{"formula": "A15 trivanadium silicide", "sg": "Pm-3n, #223", "xc": "DFT (r2SCAN)", "a-axis lattice constant [angstrom]": 4.678, "D_calc [g cm⁻³]": 5.870, "mean nearest-neighbour distance [angstrom]": 2.408, "shortest center-to-vertex distance in the Si coordination polyhedron [angstrom]": 2.615, "distance from silicon to the furthest atom in its first coordination sphere [angstrom]": 2.615, "experiment": "a = 4.71 Å, density = 5.67 g/cm³ (A15, fast-neutron irradiated, hydrostatic weighing)"}
{"formula": "ordered ZnS0.5Se0.5", "sg": "R3m, #160", "case": "at 3 GPa", "xc": "DFT-PBE", "a-axis lattice constant [angstrom]": 3.896, "c lattice constant [angstrom]": 19.11, "D_calc [g cm⁻³]": 4.796, "mean nearest-neighbour distance [angstrom]": 2.356}
{"formula": "sodium tetrafluoroantimonate(III)", "sg": "R-3m, #166", "xc": "DFT (r2SCAN)", "a-axis lattice constant [angstrom]": 3.996, "c lattice constant [angstrom]": 18.27, "D_calc [g cm⁻³]": 4.352, "mean nearest-neighbour distance [angstrom]": 2.275, "experiment": "NaSbF4 (P21/c): density = 3.85 g/cm³ (calculated from measured unit cell, X-ray cell)"}
{"formula": "Sr3MgCoO6", "sg": "R-3c", "case": "no spin", "xc": "DFT-PBEsol", "a-axis lattice constant [angstrom]": 9.474, "c lattice constant [angstrom]": 10.69, "D_calc [g cm⁻³]": 5.300, "mean nearest-neighbour distance [angstrom]": 2.082}
{"formula": "YBiMn2O7", "sg": "Imma", "xc": "PBE+U", "a-axis lattice constant [angstrom]": 7.140, "cell length b [angstrom]": 7.206, "c lattice constant [angstrom]": 10.17}
{"formula": "ordered HfSe1.5S0.5", "case": "2D sheet, -0.8% uniaxial strain along a shortest lattice vector", "xc": "DFT-PBEsol", "a-axis lattice constant [angstrom]": 3.656, "cell length b [angstrom]": 6.376, "mean nearest-neighbour distance [angstrom]": 2.591, "thickness between the outermost atoms [angstrom]": 3.199, "shortest center-to-vertex distance in the Se coordination polyhedron [angstrom]": 2.647, "distance from selenium to the furthest atom in its first coordination sphere [angstrom]": 2.664}
{"formula": "Cu2SiP2", "sg": "Pmmm, #47", "case": "at 5 GPa", "xc": "DFT (r2SCAN)", "a-axis lattice constant [angstrom]": 3.195, "cell length b [angstrom]": 3.742, "c lattice constant [angstrom]": 6.045, "D_calc [g cm⁻³]": 4.989, "mean nearest-neighbour distance [angstrom]": 2.316, "shortest center-to-vertex distance in the Cu coordination polyhedron [angstrom]": 2.241}
{"formula": "Al2CdSe2Te2", "sg": "C2, #5", "case": "-3% biaxial strain in the (001) plane", "xc": "DFT-PBEsol", "a-axis lattice constant [angstrom]": 8.054, "cell length b [angstrom]": 10.82, "c lattice constant [angstrom]": 5.946, "D_calc [g cm⁻³]": 4.995, "mean nearest-neighbour distance [angstrom]": 2.490, "shortest center-to-vertex distance in the Al coordination polyhedron [angstrom]": 2.396}